Simulation summary

KBiO3 (potassium bismuthate) (space group Fd-3m) by HSE06 -> calculated energy band gap 1.1 eV [observed: KBiO3 (phase not stated): band gap = 2.04 eV]
MgAl2SiC3 (space group Pmmn) by r2SCAN -> formation energy per atom -0.2 eV/atom
CuCrO4 (copper(II) chromate) (space group P21/m) by r²SCAN+U+rVV10 -> K0 65 GPa
PdAl (space group Pnma) by r2SCAN -> volume 14 A^3/atom
ScHf7W4C12 (space group Pm) by r2SCAN -> volumetric mass density 12.99 g/cm³, formation energy with respect to competing phases 18 meV per atom, cohesive energy of the solid 7.93 eV/atom, N(EF) 0.17 per eV per atom
(221)-oriented Os2WAl surface (space group Fm-3m) by r²SCAN+rVV10 -> work function Φ 5.0 eV
Ta3S2 (space group Aem2) by r2SCAN -> formation energy per atom -0.9 eV/atom
CsRbP2S6 (space group Pmmn) by r2SCAN -> magnetic moment 0.0 μ_B/atom
weberite-type La3TaO7 (space group Cmcm) by r²SCAN+rVV10 -> shear modulus 76 GPa, modulus of elasticity in tension 195 GPa
(0001)-oriented PtTe surface (space group R-3m) by r²SCAN+D4 -> work function Φ 4.7 eV
PdAu7 (space group I4/mmm), (114) surface, slab: large by r2SCAN -> r2SCAN-calculated hydrogen adsorption energy ΔE_H -0.17 eV, r2SCAN-calculated oxygen adsorption energy ΔE_O 2.23 eV, r2SCAN-calculated ΔΔE_ads(H − O) -2.40 eV
Rb4Sr2ZrNbO7N (space group P1) by an estimate of Ce³⁺'s light (r²SCAN+U ΔSCF and a learned potential's force constants, scaled to measurement) -> est. Ce(III) 5d-to-4f transition energy in emission 1.67 eV
Bi2Co2O7 (space group Fd-3m) by r2SCAN -> calculated direct band gap 0.26 eV
Zn3GaS4Br (space group I-4) by r²SCAN+rVV10 -> formation energy per atom -0.9 eV/atom
La2Zr4Ti2N9 (space group C2/m) by r²SCAN, for its lowest face -> surface energy γ 0.99 J/m², WF 2.53 eV
BSF (space group P-3m1) by optB86b-vdW -> magnetic moment 0.0 μ_B/atom
RhIrPt (space group Cmcm) by r2SCAN -> formation energy per atom 0.0 eV/atom
KCuSc2S4 (space group R3m) by r²SCAN+rVV10 -> volumetric mass density 3.29 g/cm³, formation energy with respect to competing phases 18 meV per atom, cohesive energy of the solid 4.99 eV/atom
Na2Hf2As2O (space group I4/mmm) by r2SCAN -> formation energy per atom -1.4 eV/atom
Na4Fe3Ge3O12Cl (space group P-43n) by r²SCAN+U+rVV10 -> volume 17 A^3/atom
Mg3VO4 (space group Cmmm) by r²SCAN+U -> magnetic moment 0.0 μ_B/atom
Bi2MgS4 (space group C2/m), Pb on Bi's site by r²SCAN+rVV10, against HSE06's band edges -> donor transition level below the conduction band minimum 2.09 eV, acceptor ionization energy 0.19 eV, trap depth of the deepest defect level, relative to the nearest band edge 0.19 eV
Sr16CuHf7O32 (space group P2/m) by PBE0 -> volume 15 A^3/atom
In20Sn3N24 (space group P31m) by r2SCAN -> volumetric mass density 6.68 g/cm³, formation energy with respect to competing phases 64 meV per atom, cohesive energy of the solid 3.70 eV/atom